First-principles data

Q: What does DFT-HSE06 give for a (0 0 1) slab of NbPtGe in Pnma, #62 (15.0 Å film)?
A: The calculated band gap is 0.00 eV.
Experiment gives bulk NbPtGe (Pnma) a band gap of 0 eV (metallic, no gap).

Task: estimate the MACE-MPA-0 (machine-learned potential) result for a neutral Ge vacancy (next to 6 Co and 3 Mn) in MnCoGe in P31m (27-atom cell, from the pure elements).
Answer: defect formation energy 2.18 eV